Simulation summary

formula & symmetry & functional & remark & formation energy [eV/atom] & experiment \\
\hline
Ga1 In1 Mg5 & P4/mmm, no. 123 & SCAN+rVV10 & - & -0.11 & - \\
Ba1 H1 Mg1 P1 & P6₃mc, no. 186 & DFT (PBEsol) & - & -0.81 & - \\
Cd1 Pb2 Se4 Sn1 & R3̄m, no. 166 & rSCAN & doubtful: it includes the strain energy of another functional's geometry & -0.59 & - \\
Au1 Cu5 In2 & I4/mmm, no. 139 & WC & doubtful: it includes the strain energy of another functional's geometry & 0.03 & - \\
As3 Ga4 In1 Sb2 & R3m, no. 160 & hybrid DFT (HSE06) & doubtful: it includes the strain energy of another functional's geometry & -0.29 & - \\
ScTiP & P4/nmm & DFT (PBEsol) & - & -1.23 & - \\
LiNbO3-type MgTiO3 & R3c & DFT (PBEsol) & - & -3.02 & MgTiO3 (R-3): formation enthalpy -1572 kJ/mol (powder, 298 K, quoted from thermochemical tables) \\
SrRhF6 & R-3 & SevenNet-l3i5 (machine-learned potential) & - & -2.48 & - \\
CsLaIn2I6 & R3 & DFT (r2SCAN) & - & -1.40 & - \\
KBe4As3 & P4/mmm & PET-MAD-S 1.6 (machine-learned potential) & - & -0.36 & - \\
Ta2NbCN2 & Ama2 & DFT (PBEsol) & - & -0.99 & - \\
Cd2 Hg1 S4 Zn1 & Pmm2, no. 25 & WC & - & -0.60 & - \\
Al3Au4Zn & P4/mmm & DFT (LDA) & doubtful: it includes the strain energy of another functional's geometry & -0.31 & - \\
Ba1 Li2 Mg1 O8 V2 & P3̄, no. 147 & DFT (r2SCAN) & - & -2.84 & - \\
Pb1 Se1 Sn1 Te1 & P6₃mc, no. 186 & rVV10 & - & -0.22 & - \\
Hg1 Se2 Te2 Zn3 & R3m, no. 160 & r²SCAN+D3(BJ) & - & -0.50 & - \\
Be4 Cd1 Se6 Zn1 & P1, no. 1 & DFT (PBEsol) & - & -0.71 & - \\
Ga1 In1 Se6 Zn3 & R3m, no. 160 & rVV10 & - & -0.55 & - \\
Ca3 P4 Ru4 Sr1 & I4mm, no. 107 & r²SCAN+SOC & doubtful: it includes the strain energy of another functional's geometry & -0.93 & - \\
K3Na6As2P & Immm & DFT (r2SCAN) & - & -0.48 & - \\
Cl3 Cs2 Tl1 & Immm, no. 71 & AM05 & - & -1.59 & - \\
O2 Rb1 Y1 & P6₃/mmc, no. 194 & DFT (r2SCAN) & - & -3.01 & - \\
ZrTiGe2Te2 & P4mm & hybrid DFT (HSE06) & - & -0.77 & - \\
Al1 Ga3 S4 Te2 & Cm, no. 8 & PET-OMAD-S (machine-learned potential) & - & -0.64 & - \\